First-principles data

PET-OMat-S (machine-learned potential) predicts that Co2NiSi6 [I4/mmm] has a volume of 12.9 A^3/atom.

DFT-LDA predicts that Heusler TiFe2Sn [Fm-3m] has a lowest zone-center optical phonon frequency (negative if imaginary) of 240.1 1/cm.

DFT (PBEsol) predicts that Ti2WMoSi4 [Pmm2] has a calculated E_gap of 0.00 eV.

vdW-DF-C09 predicts that Ga2TeSe [P-3m1] (P-3m1 order with 15% unlike pairs) (remark: doubtful: it includes the strain energy of another functional's geometry) has an energy measured from that of the P-6m2 ordering with an unlike-pair fraction of 30% of -0.166 meV/atom.

DFT (PBEsol) predicts that YIn4N5 [I4/m] ((001) plane strained biaxially by +0.75%) has a volume of 13.1 A^3/atom.

GLLB-SC predicts that BaGeCl4 [P4/nmm] has a calculated E_gap of 4.57 eV.

DFT (PBE) predicts that BaSrMg4Bi4 [P-3m1] (uniaxially strained by +1.2% along [1-100]) has a mean transverse strain ε_trans of -0.294 %.

DFT (PBEsol) gives MnFeCo3Ni3 [P4mm] a net spin moment of 1.52 Bohr magnetons per atom.

DFT (PBEsol) gives CrFeAl2Ge2 [P-4m2] ((100) plane strained biaxially by +1%) a net spin moment of 0.48 Bohr magnetons per atom.

PBE+D3(BJ) gives NiNbS4 [P-6m2] (+1.2% biaxial strain in the (0001) plane) a DOS within ~0.2 eV of EF of 0.532 states/eV per atom, a strain energy of 2.970 meV/atom and a ⟨σ∥⟩ (tension positive) of 2.449 GPa.

DFT-LDA predicts that Hf3N4 [Fd-3m] (remark: doubtful) has an average nearest-neighbor distance ⟨dNN⟩ of 2.087 Å and an a-axis lattice constant of 8.937 Å.

PBE+U gives Mg2Ni2Ta2O9 [P-3c1] an a-axis lattice constant of 5.190 Å and a cell length c of 14.10 Å.

DFT (PBEsol) predicts that zincblende lithium bromide has a theoretical density of 2.946 g/cm3, an average nearest-neighbor distance ⟨dNN⟩ of 2.514 Å, an a-axis lattice constant of 5.807 Å and a minimum pair distance r_min around Li sites of 2.514 Å. Experimentally, LiBr (phase not stated) has a density of 3.464 g/cm³ (298 K, cubic).

r2SCAN meta-GGA predicts that Ta2Nb3C5 [Immm] (uniaxially strained by -0.75% along [100]) has a DOS within ~0.2 eV of EF of 0.322 states/eV per atom, a strain energy of 1.089 meV/atom and a stress along the uniaxial loading direction (positive for tension) of -4.018 GPa.

DFT (PBE) gives Mn3Co [P4/mmm] ((001) plane strained biaxially by +3%) (remark: doubtful) a volume of 12.1 A^3/atom.

DFT-LDA predicts that GeSiCSn [Cm] has a DOS within ~0.2 eV of EF of 0.279 states/eV per atom.

DFT (PBEsol) predicts that pyrochlore cadmium pyrotantalate has an a-axis lattice constant of 10.39 Å, a theoretical density of 8.266 g/cm3 and an average nearest-neighbor distance ⟨dNN⟩ of 2.046 Å. Measurements on Cd2Ta2O7 (Fd-3m) find a = 10.376 Å (cubic, romeite type).

DFT-LDA predicts that Sn2GeSi [Pmm2] has a polycrystalline shear wave velocity of 2.550 km/s and a Debye temperature (elastic) of 281.9 K.

r2SCAN meta-GGA gives PbSrSn2O6 [P4/mmm] a formation energy of -2.00 eV/atom.

DFT (PBEsol) gives HfAg [P4/nmm] a volume of 18.8 A^3/atom.

r2SCAN meta-GGA predicts that Hf2TiGeO8 [Cm] (+1% (001) biaxial strain, out-of-plane dimension fixed) has an average nearest-neighbor distance ⟨dNN⟩ of 1.905 Å, a shortest center-to-vertex distance in the O coordination polyhedron of 1.747 Å and a longest O bond length in the first coordination shell of 2.259 Å.

DFT (PBEsol) gives beta-copper pyrophosphate a DOS within ~0.4 eV of EF of 0.180 states/eV per atom, a spin polarization near EF of -18.00 % and a highest spin magnetic moment among all atomic sites of 0.599 μB.

r2SCAN meta-GGA predicts that niobium pentoxide [Cmmm] (uniaxially strained by +1% along [001]) has a hole effective mass (harmonic mean over directions) of 2.068 m_e, a strain energy of 2.761 meV/atom and a stress along the uniaxial loading direction (positive for tension) of 6.366 GPa.

DFT (PBEsol) gives a sheet of BiSbS3 an electron affinity (EA) of 4.43 eV.

rev-vdW-DF2 gives TaMoS2Se2 [P-6m2] a DOS within ~0.2 eV of EF of 0.452 states/eV per atom, a Hill-averaged shear modulus GH of 31.60 GPa, a modulus of elasticity (Hill average) of 79.36 GPa, an elastic modulus C11 of 188.1 GPa, an elastic modulus C12 of 51.92 GPa and an elastic modulus C13 of 12.40 GPa.

SCC-DFTB (tight binding) gives silver [Im-3m] an incompressibility of 107 GPa. When Ag (Fm-3m) is measured, the bulk modulus is 101.2 GPa (single crystal, from literature single-crystal elastic constants).

EAM (force field) predicts that AlNi2Cu2 [R-3m] (remark: doubtful: it relaxed to a cell whose proportions differ from the given one's by over 8%; without LO-TO splitting) has a highest optical phonon frequency at Γ of 289 1/cm.

DFT (PBE) predicts that V6PtSi [Pm-3] has a volume of 13.5 A^3/atom.

DFT-LDA predicts that a 2D form of In2TeSe has a calculated E_gap of 1.11 eV.

DFT (PBEsol) predicts that LaNi2Ge2 [I4/mmm] (+1% uniaxial deformation along [001], cell otherwise fixed) has a calculated E_gap of 0.00 eV. When unstrained LaNi2Ge2 (I4/mmm) is measured, the band gap is 0 eV (a metal, no gap).

DFT (PBEsol) gives sulfur [P3121] an elastic modulus C13 of 6.95 GPa, an elastic modulus C33 of 120.3 GPa and an elastic modulus C44 of 7.25 GPa.

PBEsol+D3(BJ) predicts that AlB5P6 [P-6m2] has a calculated E_gap of 0.00 eV.